Simulation summary

When Pb2BiTaO6 (space group R-3, rhombohedral) is calculated with DFT-PBE, the Voigt–Reuss–Hill shear modulus is 42.21 GPa, the VRH Young's modulus is 111.5 GPa, the stiffness matrix element C11 is 168.0 GPa, the stiffness matrix element C12 is 94.31 GPa and the stiffness matrix element C13 is 68.90 GPa. When Ba2MnMoO6 (space group Fm-3m, cubic) (+4.5% (001) biaxial strain, out-of-plane dimension fixed) is calculated with RPBE, the magnetic moment per atom is 0.49 Bohr magnetons per atom. When InGa2SbAs2 (space group P3m1, trigonal) is calculated with DFT-PBEsol, the atomic volume is 26.5 Å^3/atom. We ran optB88-vdW on CaPbTe2 (space group P4/mmm) (+2.4% biaxial strain in the (001) plane) and found that its conduction-band effective mass is 0.15 m₀. We ran DFT (LDA) on a 2D sheet of MgSnS2 (uniaxial strain of +4% parallel to the shortest primitive vector, no Poisson relaxation) and found that its conduction-band effective mass is 0.28 m₀. When YAgOSe (space group R3m, rhombohedral) (under an applied pressure of 8 GPa) is calculated with DFT-r2SCAN, the calculated direct band gap is 1.367 eV. When ZrSn3S8 (space group R-3m) (-0.8% uniaxial strain along [0001]) is calculated with PET-OMat-S (machine-learned potential), the energy relative to the unstrained structure is 0.352 meV/atom and the applied uniaxial stress (σ > 0 for tension) is -0.574 GPa. When GeSiO4 (space group P63, hexagonal) is calculated with MACE-MPA-0 (machine-learned potential), the atomic volume is 17.2 Å^3/atom. When BaHf2W2S6 (space group P4/mmm, tetragonal) is calculated with RPBE, the mean density of states in a window of roughly ±0.4 eV centred on EF is 0.282 states/eV per atom. We ran PBE+D3(BJ) on Ti2ZrS3Se3 (space group P3m1) (on the lattice of Hf2ZrS3Se3) (remark: doubtful) and found that its mean density of states in a window of roughly ±0.2 eV centred on EF is 0.155 states/eV per atom. We ran MACE-MPA-0 (machine-learned potential) on BaZnOS (space group Cmcm, orthorhombic) (uniaxial [100] strain of -1%) and found that its atomic volume is 20.2 Å^3/atom. Measurements on unstrained BaZnOS (Cmcm) find a volume of 19.47 Å³/atom (240 K, diffraction). When Ga2InN3 (space group P-3m1, trigonal) (uniaxial [11-20] strain of +2%) is calculated with PET-OMat-S+D3(BJ) (machine-learned potential), the energy relative to the unstrained structure is 3.680 meV/atom and the applied uniaxial stress (σ > 0 for tension) is 5.240 GPa.